Q: What does PBE give for MnSO4 (space group Cmcm) (spins alternating (001) planes)?
A: The largest single-site spin moment (m_max) is 4.856 Bohr magnetons.
Measurements on MnSO4 (Cmcm) find an ordered moment of 4.8 μB (for Mn, 4.2 K, neutron powder diffraction).

Task: estimate the PBE result for HgMnTe2 (space group P-4m2) ((001) plane strained biaxially by -1.5%).
Answer: largest single-site spin moment (m_max) 4.077 Bohr magnetons, E(ε) − E(0) 1.733 meV per atom and average in-plane normal stress (+ tensile, − compressive) -0.537 GPa

Task: estimate the MS2 result for O3Pr2 (space group P-3m1).
Answer: largest single-site spin moment (m_max) 1.886 Bohr magnetons

Task: estimate the rSCAN result for Br5CoCs3 (space group I4/mcm) ((001) plane strained biaxially by -2%).
Answer: largest single-site spin moment (m_max) 2.461 Bohr magnetons

Task: estimate the PBEsol result for CrF3 (space group R-3c) (ferromagnetic (10-10) planes stacked antiferromagnetically).
Answer: largest single-site spin moment (m_max) 2.660 Bohr magnetons and energy referenced to the state obtained from a ferromagnetic (FM) initial guess -5.24 meV per Cr atom
In the lab, CrF3 (rhombohedral VF3 type, R-3c) shows an ordered moment of 3 μB (for Cr, neutron diffraction).

Task: estimate the r2SCAN result for FeCoMn4O8 (space group F-43m).
Answer: largest single-site spin moment (m_max) 3.990 Bohr magnetons

Task: estimate the PBE+U result for MnO6Sb2V (space group C2/c).
Answer: largest single-site spin moment (m_max) 4.590 Bohr magnetons

Q: What does PBE give for Fe4IrPb7 (space group Cm)?
A: The largest single-site spin moment (m_max) is 2.530 Bohr magnetons.

Q: What does HSE03 give for Cl2CuH4O2 (space group C2/m) (remark: not the ground state)?
A: The largest single-site spin moment (m_max) is 0.729 Bohr magnetons.

Q: What does r2SCAN give for Fe2MnO8V2 (space group Cmce)?
A: The largest single-site spin moment (m_max) is 4.450 Bohr magnetons.

Q: What does r2SCAN+rVV10 give for CsI3Ni (space group P6_3/mmc)?
A: The largest single-site spin moment (m_max) is 1.413 Bohr magnetons.

Task: estimate the LDA result for Ba2O6RuTi (space group P4/mmm) ((001) plane strained biaxially by -1.5%) (remark: doubtful).
Answer: largest single-site spin moment (m_max) 0.000 Bohr magnetons

Task: estimate the optB88-vdW+U result for MnTe (space group Cmc2_1).
Answer: largest single-site spin moment (m_max) 4.490 Bohr magnetons
In the lab, MnTe (NiAs type, P63/mmc) shows an ordered moment of 5 μB (for Mn).

Q: What does r2SCAN give for AgNiAsO4 (space group Cmcm)?
A: The largest single-site spin moment (m_max) is 1.720 Bohr magnetons.

Q: What does r2SCAN give for Co2AlF9 (space group C2)?
A: The largest single-site spin moment (m_max) is 3.210 Bohr magnetons.

Task: estimate the PBE result for As2H2Ni2O10Pb (space group C2/m) (in the H2PbRu2As2O10 lattice).
Answer: largest single-site spin moment (m_max) 0.788 Bohr magnetons